Simulation summary

Within PBEsol+DMFT, NbFe2 (space group I4/mmm) is found to have a largest screened d-shell local moment in the paramagnetic phase of 1.398 μB and a largest instantaneous d-shell magnetic moment of 2.134 μB.
VPd3 (space group R-3m) was studied in SevenNet-0 (machine-learned potential), where its V/N equals 15 Å³/atom. In experiments on VPd3 (I4/mmm), the volume is 14.34 Å³/atom (diffraction).
Y2InSbTe6 (space group Cm) was studied in HSE06+D3(BJ) (remark: doubtful: it includes the strain energy of another functional's geometry), where its formation energy equals -0.9 eV atom⁻¹.
NbTi3Sb2P2 (space group P3m1) (-1.5% uniaxial strain along [0001]) was studied in PBEsol, where its V/N equals 18 Å³/atom.
Within r²SCAN+rVV10, WNb2S2Se4 (space group P3m1, no. 156) is found to have a lowest zone-center optical phonon frequency (negative if imaginary) of 21.88 1/cm.
Within SevenNet-0 (machine-learned potential), YLu3Sb2S2 (space group Cm, no. 8) is found to have a formation energy of -1.5 eV atom⁻¹.
InGaB3Sb5 (space group Cm, no. 8) was studied in r²SCAN+SOC, where its DOS near EF (about ±0.2 eV) equals 0.037 states/eV per atom.
Within PET-MAD-S 1.6 (machine-learned potential), MgZn3SSe3 (space group P3m1, no. 156) is found to have a V/N of 23 Å³/atom.
Within rVV10, ZrHf2S3Se3 (space group P3m1, no. 156) (at the lattice parameters of ZrPt2S3Se3) (remark: without LO-TO splitting) is found to have a top zone-centre optical mode of 330 1/cm.
K2MgTe2 (space group Ibam, no. 72) was studied in PBEsol, where its polycrystalline shear wave velocity equals 1.469 km s⁻¹ and its Debye temperature from elastic constants equals 147.3 K.
Sn3PbGe2Si2 (space group C2, no. 5) was studied in HISS (remark: doubtful: it includes the strain energy of another functional's geometry), where its mixing enthalpy with respect to I212121 Sn2GeSi and I212121 Pb2GeSi equals 1.338 meV atom⁻¹.
Within HSE06, InTiGa2 (space group P4/mmm) is found to have a lowest zone-center optical phonon frequency (negative if imaginary) of 111.0 1/cm.
Within PBEsol, ordered In0.25Al0.75Sb (space group Pmm2, no. 25) is found to have a lowest zone-center optical phonon frequency (negative if imaginary) of 43.30 1/cm.
Within rVV10, As5P3 (space group P3m1) is found to have a DOS near EF (about ±0.4 eV) of 0.160 states/eV per atom, a Voigt–Reuss–Hill shear modulus of 19.02 GPa, a modulus of elasticity (Hill average) of 47.08 GPa, a maximum zone-centre vibrational frequency of the computational cell of 373.0 1/cm, an alloy formation energy referenced to the P-3m1 phases of phosphorus and arsenic of 31.71 meV atom⁻¹ and a Poisson's ratio (Voigt–Reuss–Hill average) of 0.238.
B2 RuAl (ε_[001] = -1.2%, uniaxial) was studied in r2SCAN, where its ρ equals 8.057 g cm⁻³, its mean nearest-neighbour distance equals 2.579 Å, its min. Ru–1NN distance equals 2.579 Å, its longest center-to-vertex distance in the Ru coordination polyhedron equals 2.579 Å and its mean transverse normal strain equals 0.378 %. When unstrained RuAl (CsCl type (B2), Pm-3m) is measured, the density is 7.87 g/cm³ (theoretical density).
Within WC, Sr2HfSe4 (space group I4/mmm, no. 139) is found to have a formation energy of -1.6 eV atom⁻¹.
Within mBEEF, BeHg2Zn2Se5 (space group I-4m2) is found to have a V/N of 24 Å³/atom.
HfTaSi (space group Fmmm, no. 69) was studied in r2SCAN, where its ρ equals 12.58 g cm⁻³, its mean nearest-neighbour distance equals 2.655 Å, its cell parameter a equals 5.131 Å, its unit cell dimension b equals 8.788 Å, its unit-cell parameter c equals 9.079 Å and its shortest Ta nearest-neighbor distance equals 2.679 Å.
Within MACE-MPA-0 (machine-learned potential), VRh (space group Cmcm, no. 63) is found to have a Voigt–Reuss–Hill shear modulus of 81.52 GPa, a modulus of elasticity (Hill average) of 215.1 GPa, a Poisson's ratio (Voigt–Reuss–Hill average) of 0.320, a longitudinal wave speed cL in a polycrystal of 5.749 km s⁻¹, a polycrystalline shear wave velocity of 2.961 km s⁻¹ and a Debye temperature from elastic constants of 412.2 K.
Within r2SCAN, TaMoAs2 (space group Imm2, no. 44) (biaxial ε∥ = +1%, (100) plane) is found to have a DOS near EF (about ±0.2 eV) of 0.345 states/eV per atom, an avg. Fermi velocity vF of 4.768 10⁵ m/s, an intraband plasma frequency ωp (isotropic average) of 3.599 eV, an orientationally averaged ρλ figure of merit of 19.42 10⁻¹⁶ Ω m², a strain energy per atom of 3.275 meV atom⁻¹ and an average in-plane stress (tensile positive) of 3.110 GPa.
Within PBEsol, NaRbTa2S4 (space group P-3m1, no. 164) is found to have a bulk modulus of 83 GPa.
CuF3 (space group P6322, no. 182) (biaxial ε∥ = -1%, (10-10) plane) was studied in PBEsol+DMFT, where its computed E_gap equals 4.2 eV.
ordered WSi0.75Ge0.25 (space group C2/m, no. 12) was studied in PET-MAD-S 1.6 (machine-learned potential), where its bulk modulus equals 183 GPa.
Within HSE06, CoSn4 (space group Ccce) is found to have a formation energy of 0.1 eV atom⁻¹.
Ti2MnFeRu4 (space group I4/mmm, no. 139) was studied in r²SCAN+rVV10, where its computed E_gap equals 0.0 eV.
Fe2Ni3Ag (space group P4/mmm, no. 123) was studied in rev-vdW-DF2 (remark: doubtful: it includes the strain energy of another functional's geometry), where its formation energy equals 0.1 eV atom⁻¹.
Within HSE06, Sc2HfZrTi4Sb4 (space group Amm2, no. 38) is found to have a DOS near EF (about ±0.4 eV) of 0.572 states/eV per atom and a maximum zone-centre vibrational frequency of the computational cell of 300.5 1/cm.
Within HSE06, Hg2Zn3S3Te2 (space group R3m, no. 160) is found to have a V/N of 26 Å³/atom.
Within HSE06, CaYAgS3 (space group C2/m) is found to have a V/N of 22 Å³/atom.
Within PBEsol, ordered Mo0.5W1.5Ta (space group P4/mmm, no. 123) is found to have an electrical resistivity at 300 K of 4 μΩ-cm.
Na2ScCl5 (space group P4/mmm, no. 123) was studied in N12-SX, where its computed direct band gap equals 4.748 eV.
Within GW (G₀W₀@r²SCAN), NaHS (space group I4/m) (-2.4% biaxial strain in the (001) plane) is found to have a computed direct band gap of 5.021 eV.